Simulation summary

Within DFT-r2SCAN, double perovskite Gd2MgIrO6 is found to have a crystallographic density Dx of 8.91 g/cc, a formation energy ΔEcp relative to the most competing phases of 13 meV per atom and an E_coh per atom of 6.13 eV/atom.

Within DFT-r2SCAN, Gd3GaN in Pm-3m, No. 221 is found to have a crystallographic density Dx of 8.33 g/cc, a formation energy ΔEcp relative to the most competing phases of -8 meV per atom, an E_coh per atom of 4.95 eV/atom and a DOS at EF of 0.31 per eV per atom.

Within derived from HSE06, and from the study of self-trapping (r2SCAN, with the carrier's self-interaction removed), with any spin-orbit correction, RbTl3(IO3)6 in P-1, No. 2 is found to have a calculated band gap (including any spin-orbit correction) minus the self-trapped hole level depth of 1.30 eV.

Substitutional Te on the Cl site in NbSe2Cl2 in P-1, No. 2 was studied in r2SCAN+rVV10, against HSE06's band edges, where its acceptor CTL w.r.t. VBM equals 1.10 eV and its depth of the deepest CTL from the closest band edge equals 0.78 eV.

A (001) slab of Zr5NiSb9 in P4/n, No. 85 (slab: large) was studied in the study of adsorption in HSE06+D4 (starting from r2SCAN's structures), where its E_ads(Cl) from HSE06+D4 equals -0.86 eV.

K7NaPb4Cl16 in Cm, No. 8 was studied in DD-r2SCANH with spin-orbit coupling, where its calculated Eg equals 5.35 eV.

Within r2SCAN+rVV10, CaZr3N4 in I4/mmm, No. 139 is found to have a compression modulus of 231 GPa.

Within r2SCANh, ordered ZnTe0.8S0.2 in Imm2, No. 44 is found to have a net magnetic moment μ of 0.00 μB/atom.

Within DFT-r2SCAN, CaCu4As3 in P4/mmm, No. 123 is found to have a net magnetic moment μ of 0.00 μB/atom.

A (101) slab of γ-TiCu in P4/nmm, No. 129 was studied in DFT-r2SCAN, where its specific surface energy equals 2.30 J/m2.

Within r2SCAN+U, Ca16Cr15NbO48 in P-1, No. 2 (remark: the magnetic order is undecided) is found to have a net magnetic moment μ of 0.09 μB/atom.

VNi4Ge in C2/m, No. 12 was studied in DFT-r2SCAN, where its shear modulus equals 75 GPa and its E equals 201 GPa.

Within DFT-r2SCAN, C15 LaNi2 in Fd-3m is found to have a mean atomic volume of 16.3 Å3/atom. When it is measured, the volume is 16.29 Å³/atom (diffraction).

K2MnO3 in Cmcm was studied in DFT-r2SCAN, where its shear modulus equals 26 GPa and its E equals 68 GPa.

Within DFT-HSE06, CdPo in F-43m, No. 216 is found to have a calculated direct band gap of 0.14 eV, a calculated band gap including spin-orbit coupling of 0.00 eV, a crystallographic density Dx of 6.92 g/cc and a formation energy ΔEcp relative to the most competing phases of -224 meV per atom. Experiment gives it a density of 7.2 g/cm³ (sphalerite).

A (011) slab of Ag2ZnIn2S5 in C222_1, No. 20 was studied in r2SCAN+rVV10, where its ionization potential equals 6.07 eV.

Within r2SCAN+U, CaWF6 in R-3 (remark: the magnetic order is undecided) is found to have a max. atomic moment of 0.96 μ_B, a magnetic polarization J of 0.18 T and an energy change from FM to the most stable non-FM ordering of 0.0 meV per magnetic atom.

Within r2SCAN+rVV10, Sc7Si2Te2 in Imm2 is found to have a compression modulus of 80 GPa.

InSb3F18 in P-3c1 was studied in DFT-r2SCAN, where its E_form equals -2.50 eV/atom.

ZnMnGeO4 in R-3 was studied in DFT-HSE06, where its max. atomic moment equals 4.08 μ_B, its magnetic polarization J equals 0.00 T and its energy change from FM to the most stable non-FM ordering equals -39 meV per magnetic atom.

Within r2SCANh, AgSbSe3 in Pnma, No. 62 is found to have a crystallographic density Dx of 5.78 g/cc and a formation energy ΔEcp relative to the most competing phases of 80 meV per atom.

Within r2SCAN+U, scaled to measurement, CaInI3 in Cmcm, No. 63 is found to have a photoluminescence (PL) emission energy of divalent manganese from r2SCAN with a Hubbard U correction of 1.92 eV.

A (331) slab of LiMg2Ga in Fm-3m, No. 225 was studied in DFT-r2SCAN, where its electron work function equals 3.40 eV.

Within the study of adsorption in HSE06+D4 (starting from r2SCAN's structures), a (0001) slab of MgTi3Ni4 in R-3m, No. 166 is found to have an E_ads(H) from HSE06+D4 of -0.58 eV.